Simulation summary

Q: What does GGA-PBEsol give for orthorhombic PbGe₃Sn₂S₂Se₄ [Amm2]?
A: The formation energy is -0.33 eV/atom.

In the lab, ZrN (Fm-3m) shows a volume of 11.99 Å³/atom (diffraction).
Task: estimate the AM05 result for rock-salt ZrN.
Answer: volume 11.8 Å³/atom

Q: What does SevenNet-l3i5 (machine-learned potential) give for orthorhombic Zr₃Ti₃Mn₂CoPd₃ [Cmm2]?
A: The volume is 16.2 Å³/atom.

Task: estimate the r²SCAN result for Ca3NiAl3Si2 [P-62m].
Answer: lattice constant a 6.865 Å, lattice constant c 4.302 Å, density 2.988 g/cm³ and mean distance to the nearest neighbour 2.744 Å